With r2SCAN+D3(BJ), we obtain for LiAgSc<sub>2</sub>Se<sub>4</sub> (I-4, no. 82) a cell volume per atom of 26.4 Å³ per atom.

Calculations on SrTe3 (P-421m) (at 0.5 GPa) with PBEsol yield a cell volume per atom of 30.7 Å³ per atom.

Calculations on Cr3Co4 (I4/mmm) with r2SCAN yield a net magnetization of 1.44 μ_B/atom.

Calculations on Lu<sub>3</sub>S<sub>4</sub> (C2/m, no. 12) with r2SCAN yield a density of electronic states g(E) within roughly 0.2 eV on either side of the Fermi level of 0.231 states/eV per atom.

With GW (G0W0@HSE06), we obtain for VS2H (R3m) (+3% uniaxial strain along [1-100]) a calculated direct band gap of 2.830 eV.

With LDA, we obtain for Ca<sub>2</sub>TiO<sub>4</sub> (I4/mmm, no. 139) a calculated direct band gap of 2.169 eV.

With PBEsol, we obtain for ZrIr<sub>2</sub>Au (P4/mmm, no. 123) (+1% uniaxial strain parallel to [001]) a density of electronic states g(E) within roughly 0.2 eV on either side of the Fermi level of 0.755 states/eV per atom, an average Fermi velocity of 3.390 10⁵ m/s, a total energy per atom referenced to zero strain of 1.161 meV per atom and a σ (uniaxial, tension positive) of 2.334 GPa.

With PET-OMAD-S (machine-learned potential), we obtain for BeMg<sub>6</sub>Te<sub>7</sub> (R3, no. 146) an elastic tensor component C<sub>44</sub> of 11.88 GPa, a VRH Poisson's ratio of 0.338, a longitudinal sound velocity v<sub>l</sub> (polycrystalline) of 3.749 km/s, a transverse sound velocity v<sub>t</sub> of the polycrystalline aggregate of 1.854 km/s and an elastic-constant Debye temperature T<sub>D</sub> of 196.3 K.

With PBEsol, we obtain for HgPbF<sub>6</sub> (R-3, no. 148) a cell volume per atom of 16.3 Å³ per atom.

With PBEsol, we obtain for LaSeF (P6<sub>3</sub>/mmc, no. 194) (biaxially strained by -1% in the (0001) plane) a low-frequency dielectric constant of 18.2.

With r2SCAN, we obtain for In2S3 (Cc) (-3% uniaxial strain along [010]) a m<sub>e</sub>* of 0.24 m_e.

Calculations on MgGeO<sub>3</sub> (P2<sub>1</sub>/m, no. 11) (+3% uniaxial strain parallel to [010]) with r2SCAN+D3(BJ) yield a calculated energy band gap of 3.57 eV. In the lab, unstrained MgGeO3 (Pbca) shows an optical gap of 5.68 eV (polycrystal, 295 K, diffuse reflectance).

Calculations on ScInSi<sub>2</sub>O<sub>7</sub> (Imma, no. 74) with HSE12s yield a calculated direct band gap of 5.631 eV.

Calculations on Nb<sub>4</sub>Ni<sub>3</sub> (P6/mmm, no. 191) with SOGGA yield a cell volume per atom of 14.2 Å³ per atom.

Calculations on HfIrCu (Cmcm, no. 63) with rev-vdW-DF2 yield a formation energy from the elements of -0.64 eV atom⁻¹.

With HSE06, we obtain for CaCu<sub>4</sub>In (F-43m, no. 216) (under an applied pressure of 2 GPa) a density of electronic states g(E) within roughly 0.2 eV on either side of the Fermi level of 0.326 states/eV per atom.

With HSE06+D3(BJ), we obtain for C<sub>32</sub>H<sub>34</sub>N<sub>2</sub>O<sub>2</sub>S<sub>2</sub> (P-1, no. 2) (remark: doubtful: the cell isn't fully relaxed) a frequency of the lowest Γ-point optical mode (negative values denote imaginary frequencies) of 30.62 1/cm.

With LDA, we obtain for Ga<sub>2</sub>Al<sub>2</sub>AsSb<sub>3</sub> (Fmm2, no. 42) (Amm2 ordering) (remark: doubtful: it includes the strain energy of another functional's geometry) a formation energy from the elements of -0.19 eV atom⁻¹.

Calculations on GdHgAsO (P4/nmm, no. 129) with v2-sregTM yield a m<sub>e</sub>* of 0.13 m_e.

With LDA, we obtain for CsAsCl<sub>6</sub> (F-43m, no. 216) a calculated energy band gap of 0.00 eV.

Calculations on IrTi<sub>7</sub> (I4/mmm, no. 139) with r2SCAN yield a density of electronic states g(E) within roughly 0.2 eV on either side of the Fermi level of 1.528 states/eV per atom and a relative energy vs. the Fm-3m polymorph of -127.9 meV per atom.

Calculations on C<sub>3</sub>H<sub>20</sub>Cl<sub>2</sub>N<sub>2</sub>O<sub>5</sub>Pt (P-1, no. 2) (under an applied pressure of 1 GPa) with rVV10 (remark: without LO-TO splitting) yield a top zone-centre optical mode of 3605 1/cm.

Calculations on MgAl2PbO6 (R3) with r2SCAN yield a formation energy from the elements of -2.55 eV atom⁻¹.

With HSE06, we obtain for Mn4Co5 (I4/mmm) a density of electronic states g(E) within roughly 0.2 eV on either side of the Fermi level of 0.211 states/eV per atom, a spin polarization around the Fermi energy of -9.18 % and a maximum site-projected spin moment of 3.565 μ_B.

Calculations on ScInS<sub>2</sub> (R3m, no. 160) with LAK yield a formation energy from the elements of -1.57 eV atom⁻¹.

Calculations on Sc5Bi (Cmmm) with HSE06 yield a density of electronic states g(E) within roughly 0.2 eV on either side of the Fermi level of 1.079 states/eV per atom.

With r2SCAN, we obtain for cubic NbWMn2 intermetallic (Fm-3m, no. 225) a formation energy from the elements of 0.15 eV atom⁻¹.

Calculations on OsSn2 (I4/mcm) (+3% uniaxial strain along [100], other dimensions held) with OFR2 yield a density of electronic states g(E) within roughly 0.2 eV on either side of the Fermi level of 0.830 states/eV per atom.

With HSE06, we obtain for rocksalt YN (+1% uniaxial strain parallel to [001]) a cell volume per atom of 14.6 Å³ per atom. Experimentally, unstrained YN (Fm-3m) has a volume of 14.50 Å³/atom (diffraction).

With r2SCAN, we obtain for Ba<sub>4</sub>PbSeI<sub>2</sub> (P2/m, no. 10) ((001) plane strained biaxially by -4.5%, remaining dimensions unchanged) a mean NN distance of 3.347 Å, a shortest bond length from Pb to its first coordination sphere of 3.304 Å and a first-shell Pb bond distance (max.) of 3.340 Å.

Calculations on Sn<sub>3</sub>Si (Imm2, no. 44) with rVV10 (remark: doubtful: it includes the strain energy of another functional's geometry) yield a formation energy from the elements of 0.15 eV atom⁻¹.

With ωB97X, we obtain for C<sub>2</sub>H<sub>12</sub>B<sub>2</sub>N<sub>2</sub> (P2<sub>1</sub>/c, no. 14) a calculated direct band gap of 12.67 eV.